We ran MS2 on the ordered Si₀.₅Sn₀.₅(112̄0) surface in #186 (4.2 Å film, hydrogen-capped) and found that its calculated lowest direct bandgap is 3.345 eV. We ran PET-OMat-S (machine-learned potential) on Ge substituting for Sb (next to 4 Ga) in In3Ga3As4Sb2 in P3m1 (1 in 6) and found that its energy of substitution is 0.31 eV. When the HfTa₂Ge₂Si₄(001) surface in #21 (6.7 Å film) is calculated with PBEsol, the E_vac − EF is 4.35 eV. We ran revPBE on the yttrium gallium aluminum oxide YGaAl₂O₆ in #146 and found that its formation energy from the elements is -2.57 eV atom⁻¹. When a (010) slab of tungsten molybdenum chromium nitride W₂MoCrN₄ in #8 (5.7 Å film) is calculated with r²SCAN (remark: doubtful: it includes the strain energy of another functional's geometry), the surface energy per unit area is 2.24 J m-2. When ordered Hg₀.₅Zn₀.₅Se in #160 is calculated with r²SCAN, the calculated largest gap near EF is 0.215 eV and the calculated gap between the highest occupied and lowest unoccupied levels is 0.215 eV. When SnPbSi₂Ge₄ in #8 is calculated with PBE, the crystal density is 5.310 g/cc, the average nearest-neighbour interatomic distance is 2.500 Å, the a-axis lattice constant is 13.90 Å, the length of lattice vector b is 4.182 Å, the lattice constant c is 7.342 Å and the conventional unit cell angle β is 99.63 degrees. We ran PBE on Cr₃GeN in #113 (remark: doubtful: the average over energy may be far from the value at the Fermi level itself, and can even change the other way) and found that its electronic density of states near the Fermi level (within about 0.2 eV) is 0.933 states/eV per atom. We ran HSE03 on a two-dimensional structure of ZrSnS₂Se₂ in #6 (2 layers) (remark: doubtful: the gap is so narrow that the bands may be crossed or inverted) and found that its calculated lowest direct bandgap is 0.861 eV. We ran PBE on the calcium gallium silicide CaGa₂Si₂ in #139 and found that its electronic density of states near the Fermi level (within about 0.4 eV) is 0.336 states/eV per atom. We ran PBE on the (001) surface of B20 MnSi in P213 (6.8 Å film) and found that its E_vac − EF is 4.30 eV. When a (112̄0) slab of magnesium beryllium arsenide MgBe₂As₂ in #164 (3.8 Å film) is calculated with PBEsol, the valence band maximum below the vacuum level is 5.33 eV. When a neutral Se-on-W antisite defect (site 1 of 3) in W₃MoSSe₇ in #156 (36-atom cell) is calculated with rev-vdW-DF2 (remark: doubtful), the total magnetization of the cell is 0.106 μ_B and the maximum local spin moment is 0.030 μ_B. When a neutral missing C atom in tantalum niobium carbide TaNbC in #156 (27-atom cell) is calculated with PBEsol, the electronic density of states near the Fermi level (within about 0.4 eV) is 0.498 states/eV per atom. We ran PW91 on a (112̄0) slab of manganese palladium telluride MnPdTe₂ in #164 (4.1 Å film) and found that its magnetic moment per atom is 0.79 μB per atom. When a two-dimensional structure of molybdenum rhenium sulfide Mo₃ReS₈ in #8 (1 layer) is calculated with LDA, the electronic density of states near the Fermi level (within about 0.2 eV) is 0.277 states/eV per atom. We ran PBEsol on ZB InP and found that its average volume per atom is 25.3 A^3/atom. Experimentally, it has a volume of 25.27 Å³/atom (diffraction). We ran r²SCAN on Y replacing Zr in ordered Hf₀.₇₅Zr₀.₂₅O₂ in #111 (1 in 4) and found that its energy of substitution is 2.59 eV. When a thin (010)-oriented layer of ordered Hf₀.₅Zr₀.₅O₂ (about 10 Å thick (on the ordered crystal's own axes)) is calculated with PBEsol, the calculated lowest direct bandgap is 3.488 eV. When hafnon (HfSiO₄) is calculated with revPBE, the calculated largest gap near EF is 5.524 eV and the calculated gap between the highest occupied and lowest unoccupied levels is 5.524 eV. Measurements on HfSiO4 (amorphous) find a band gap of 6.0 eV. We ran r²SCAN on the (010) surface of SnSiO4 in Cmmm (13.0 Å film) and found that its calculated lowest direct bandgap is 1.935 eV. We ran LDA on a (001) slab of Ag-Al compound AgAl₃ in #13 (12.1 Å film) (remark: doubtful: it includes the strain energy of another functional's geometry) and found that its surface energy per unit area is 0.98 J m-2. We ran LDA on a (100) slab of niobium boride Nb₃B₂ in #127 (12.3 Å film) and found that its E_vac − EF is 4.17 eV. As measured, Nb3B2 (P4/mbm) has a work function of 3.37 eV (298 K). When Mn3Sn in P63/mmc is calculated with PBEsol, the magnetic moment per atom is 1.25 μB per atom. When ordered Sn₀.₀₆₂₅Ge₀.₀₆₂₅Si₀.₈₇₅ in #38 is calculated with GFN1-xTB (tight binding), the average volume per atom is 22.6 A^3/atom. When the (110) surface of VMoNi4 in C2/m (4.9 Å film) is calculated with r²SCAN, the E_vac − EF is 4.35 eV. We ran SevenNet-0+D3(BJ) (machine-learned potential) on a neutral missing Mo atom (site 2 of 4) in ordered MoS₁.₂₅Se₀.₇₅ in #156 (36-atom cell, from the pure elements) and found that its formation enthalpy is 3.61 eV. We ran HSE06@PBE on a sheet of WMoO6 in Pm (2 layers) (remark: doubtful) and found that its valence band maximum below the vacuum level is 8.77 eV. We ran RPBE on beta-Sn in I41/amd and found that its electronic density of states near the Fermi level (within about 0.2 eV) is 0.520 states/eV per atom and its ⟨vF⟩ is 12.10 10⁵ m/s. When the Fe-Co-Mn compound FeCoMn₂ in #216 is calculated with MACE-MPA-0 (machine-learned potential), the formation energy from the elements is 0.03 eV atom⁻¹. When Sc₂InAlGaN₅ in #44 is calculated with LDA, the hole eff. mass (directional harmonic avg.) is 0.473 mₑ. We ran PET-MAD-S 1.6 (machine-learned potential) on a (101) slab of copper oxide CuO in #131 (5.1 Å film) and found that its surface energy per unit area is 0.67 J m-2.